Calculated properties

Within TM, In2Al3N5 (space group I-4m2) is found to have a computed direct gap Eg,dir of 1.102 eV. Within HSE, InSbO3 (space group R3m, #160) (P = 6 GPa) is found to have a computed direct gap Eg,dir of 4.832 eV. Within HSE, ordered In0.2Al0.8Sb0.8As0.2 (space group Cm, #8) is found to have a computed direct gap Eg,dir of 1.547 eV. Within rSCAN, half-Heusler LuNiBi is found to have a computed direct gap Eg,dir of 0.549 eV. CaSnSeTe (space group Pmm2) (on the lattice of SrSnSeTe) was studied in DFT-LDA, where its computed direct gap Eg,dir equals 0.802 eV. Within DFT-LDA, Cd3PbSe4 (space group R3m, #160) is found to have a computed direct gap Eg,dir of 0.960 eV. Li2HgSiSSe3 (space group Cm, #8) was studied in PBEsol+D3(BJ), where its computed direct gap Eg,dir equals 1.376 eV. CdAl2S4 (space group P-42m) was studied in HSE, where its computed direct gap Eg,dir equals 3.607 eV. As measured, CdAl2S4 (I-4) has a band gap of 3.82 eV (single crystal, 295 K, transmittance and reflectance).